{"formula": "Au7Ag3Sn2Bi3", "sg": "P3m1", "case": "external pressure of 6 GPa", "xc": "LDA (VWN)", "DOS within ~0.4 eV of EF [states/eV per atom]": 0.342}
{"formula": "CaIrO3-type Ga2O3", "xc": "PBE", "relative energy E_rel (reference: C2/m structure) [meV atom⁻¹]": 249.5}
{"formula": "fluorite-type LuH2", "case": "biaxially strained by -2% in the (001) plane", "xc": "r²SCAN", "calculated energy gap [eV]": 0.00, "lab value": "unstrained LuH2 (Fm-3m): band gap 0 eV (a metal, no gap)"}
{"formula": "HoPr3FeAl", "sg": "F-43m", "xc": "PBE", "E_f [eV/atom]": -0.09}
{"formula": "rutile HfO2", "case": "+1% axial strain in the [110] direction", "xc": "HSE06@PBE", "calculated energy gap [eV]": 5.79, "lab value": "unstrained HfO2 (phase not stated): band gap 5.6 eV"}
{"formula": "TiCrTe2", "sg": "P-3m1", "xc": "MACE-MPA-0 (machine-learned potential)", "remark": "doubtful: it relaxed to a cell whose proportions differ from the given one's by over 8%; without LO-TO splitting", "highest Γ-point phonon frequency [cm⁻¹]": 185}
{"formula": "ordered Hf0.5Ti0.5O2", "sg": "Pc", "case": "biaxially strained by -0.8% in the (001) plane", "xc": "PBEsol", "cell volume per atom [Å³ per atom]": 10.6}
{"formula": "Nb6InPb", "sg": "Pm-3", "xc": "PBE", "DOS within ~0.2 eV of EF [states/eV per atom]": 1.467}
{"formula": "MgCd2CoO4", "sg": "Cm", "xc": "HSEsol", "maximum local spin moment [Bohr magnetons]": 2.441}
{"formula": "Cu3GaN", "sg": "Pm-3m", "case": "external pressure of 2.5 GPa", "xc": "r2SCAN+SOC", "calculated energy gap [eV]": 0.00}
{"formula": "NaFe4BiO8", "sg": "R3m", "xc": "SevenNet-0 (machine-learned potential)", "remark": "not the ground state", "Voigt–Reuss–Hill shear modulus [GPa]": 26.91, "Young's modulus (Voigt–Reuss–Hill average) [GPa]": 73.49, "stiffness matrix element C11 [GPa]": 169.3, "stiffness matrix element C12 [GPa]": 86.73, "stiffness matrix element C13 [GPa]": 65.26, "stiffness matrix element C33 [GPa]": 96.03}
{"formula": "ordered Sn0.5Si0.5O2", "sg": "Cmmm", "case": "applied [010]–[100] shear of +4.5%", "xc": "PBE0@PBE", "calculated minimum direct band gap [eV]": 4.774}
{"formula": "Ta3W4", "sg": "R3", "case": "+4.5% shear strain between [1-100] and [11-20]", "xc": "PET-MAD-S 1.6 (machine-learned potential)", "ΔE vs. the undeformed cell [meV atom⁻¹]": 9.063, "shear stress τ [GPa]": 3.961}
{"formula": "Hg4SSeTe2", "sg": "Cm", "xc": "PBEsol", "E_f [eV/atom]": -0.14}
{"formula": "diamond-cubic Ge", "sg": "Fd-3m", "xc": "PBE+SOC", "remark": "doubtful", "DOS within ~0.2 eV of EF [states/eV per atom]": 0.017}
{"formula": "CSi7", "sg": "Cm", "xc": "GFN1-xTB (tight binding)", "cell volume per atom [Å³ per atom]": 19.0}
{"formula": "SrPbTi2O6", "sg": "Pmm2", "case": "applied [001]–[100] shear of +4.5%", "xc": "HSEsol", "calculated minimum direct band gap [eV]": 3.592}
{"formula": "AlBNAs", "sg": "P-6m2", "xc": "PBE+D3", "E_f [eV/atom]": -0.23}
{"formula": "Mg2NiCd2Zn", "sg": "F222", "case": "+2% axial strain in the [100] direction", "xc": "vdW-DF2", "cell volume per atom [Å³ per atom]": 19.4}
{"formula": "PbAl2SnO6", "sg": "P4/mmm", "xc": "LDA", "cell volume per atom [Å³ per atom]": 10.1}
{"formula": "BaSrHf2O6", "sg": "Pmm2", "xc": "MACE-MPA-0 (machine-learned potential)", "remark": "without LO-TO splitting", "highest Γ-point phonon frequency [cm⁻¹]": 768}
{"formula": "RuFe2Pt", "sg": "P4/mmm", "xc": "SCAN", "remark": "not the ground state; doubtful: it includes the strain energy of another functional's geometry", "E_f [eV/atom]": -0.13}
{"formula": "Na2TaOsO6", "sg": "R-3", "xc": "CHGNet 0.3.0 (machine-learned potential)", "bulk modulus B0 [GPa]": 116}
{"formula": "MgTe3", "sg": "P-42_1m", "case": "biaxially strained by -2% in the (001) plane", "xc": "PBEsol", "frequency of the lowest Γ-point optical mode (negative values denote imaginary frequencies) [cm⁻¹]": 31.83}
{"formula": "8H-ZnS", "case": "+2% axial strain in the [0001] direction", "xc": "HSE06@PBE", "calculated minimum direct band gap [eV]": 3.219, "lab value": "unstrained ZnS (8H, P63mc): band gap 3.83 eV"}
{"formula": "GeSb2Te4", "case": "2D sheet, uniaxially strained by -1% along a shortest lattice vector", "xc": "HSE06@PBE", "E_vac − E_CBM [eV]": 3.95}
{"formula": "Ba3TaTi2O9", "sg": "P4/mmm", "case": "-3% uniaxial strain along [100]", "xc": "PBE", "cell volume per atom [Å³ per atom]": 13.4}
{"formula": "PdFe3", "sg": "Fm-3m", "xc": "PBE", "remark": "doubtful: it includes the strain energy of another functional's geometry", "E_f [eV/atom]": 0.10}
{"formula": "CSi5", "sg": "P3m1", "xc": "GFN1-xTB (tight binding)", "Voigt–Reuss–Hill shear modulus [GPa]": 43.94, "Young's modulus (Voigt–Reuss–Hill average) [GPa]": 113.7, "stiffness matrix element C11 [GPa]": 136.4, "stiffness matrix element C12 [GPa]": 69.10, "stiffness matrix element C13 [GPa]": 52.14, "stiffness matrix element C33 [GPa]": 215.2}
{"formula": "Ag2CuIn", "sg": "P3m1", "case": "external pressure of 5 GPa", "xc": "LDA", "remark": "doubtful", "average Fermi velocity [10⁵ m/s]": 9.021}
{"formula": "BeZnO2", "sg": "P3m1", "xc": "PBE", "E_f [eV/atom]": -1.93}
{"formula": "GaSc3AlN5", "sg": "Cm", "xc": "MS2", "E_f [eV/atom]": -1.46}